Calculated properties

Task: estimate the B3PW91 result for ordered Sn0.25Ge0.75 [P-6m2] (+2% biaxial strain parallel to (0001), zero out-of-plane strain) (remark: doubtful).
Answer: computed electronic band gap 0.3 eV

Task: estimate the r2SCAN meta-GGA result for corundum-type Mg4Ta2O9 ((11-20)-plane biaxial strain: +1.2%).
Answer: lattice parameter along the a axis 5.187 angstrom, lattice constant c 14.19 angstrom, D_calc 6.119 g/cm^3, average nearest-neighbor distance ⟨dNN⟩ 1.968 angstrom, shortest center-to-vertex distance in the Ta coordination polyhedron 1.904 angstrom and longest Ta bond length in the first coordination shell 2.135 angstrom
Experiment gives unstrained Mg4Ta2O9 (P-3c1) a = 5.161, c = 14.043 Å.

Task: estimate the SevenNet-0 (machine-learned potential) result for C15 MgZn2 [Fd-3m].
Answer: average volume per atom 17 Å^3/atom
When MgZn2 (P63/mmc) is measured, the volume is 16.23 Å³/atom (diffraction).

Task: estimate the DFT (PBEsol) result for GaBP2 [P-4m2] ((001)-plane biaxial strain: -3%).
Answer: computed electronic band gap 0.0 eV

Q: What does DFT-LDA give for NaGaTe2 [I4/mcm] (in the NaInTe2 lattice) (remark: doubtful: the gap is so narrow that the bands may be crossed or inverted)?
A: The computed minimum vertical band gap is 0.180 eV.

Q: What does SCAN give for IrSe2 [P-3m1] ((0001)-plane biaxial strain: -1.2%)?
A: The DOS(EF) is 0.592 states/eV per atom and the Fermi-surface average of vF is 4.769 10⁵ m/s.

Q: What does r2SCAN+rVV10 give for PbWSe4 [I4_1/a]?
A: The min. optical phonon freq. at Γ (imag. as negative) is 21.32 1/cm.

Task: estimate the DFT (PBE) result for Ge2Si5C5 [Cm] (at 8 GPa) (remark: doubtful: the cells may differ in a second way, such as a distortion that only some of them made, so their differences needn't come from the stated change).
Answer: average DOS within approximately ±0.4 eV of the Fermi level 0.270 states/eV per atom